crystal & space group & functional & result & experiment \\
\hline
emplectite CuBiS2 & - & r2SCAN meta-GGA & E_form -0.36 eV per atom & formation enthalpy -138.2 kJ/mol (298 K, EMF) \\
Pb2BaIF5 & P4/nmm, #129 & r2SCAN meta-GGA & volume 20.3 Å³ per atom & - \\
lithium pentaferrite & F-43m, #216 & r2SCAN meta-GGA & volume 10.4 Å³ per atom & LiFe5O8 (P4332): volume 10.32 Å³/atom (diffraction) \\
LiPbF3 & P63 & r2SCAN meta-GGA & mass density 7.08 g/cc; ΔE vs. competing phases 33 meV per atom; atomization energy per atom 4.18 eV per atom & - \\